DFT results

| Compound | Space group | System | Method | Result | observed |
|---|---|---|---|---|---|
| Ta3NbSe10 | #25 | - | GGA-PBE | atomic volume 27 Å³ per atom | - |
| Ta2NbWO8 | #12 | Immm order | GGA-PBE | atomic volume 12 Å³ per atom | - |
| TaVO5 | #12 | - | PBE+U | atomic volume 13 Å³ per atom | TaVO5 (Pnma): volume 16.19 Å³/atom (diffraction) |
| Na2MnGeS4 | I-42m | -3.6% biaxial strain in the (110) plane | MACE-MPA-0 (machine-learned potential) | strain energy 12.97 meV per atom; mean in-plane normal stress in the tension-positive convention -2.800 GPa | - |
| Ni3O4 | #227 | +2.4% shear strain between [001] and [110] | GGA-PBEsol | mean NN distance 1.889 Å; smallest first-neighbour distance of oxygen 1.873 Å; longest O bond length in the first coordination shell 1.930 Å | - |
| MnFeTi2O6 | #146 | at 4.5 GPa | GGA-PBEsol | calculated E_g 0.0 eV | - |
| GaAlPSb | R3m | -1% biaxial strain in the (0001) plane | B3LYP | calculated E_g 1.4 eV | - |
| CrBrCl | #129 | - | GGA-PBEsol | calculated E_g 0.0 eV | - |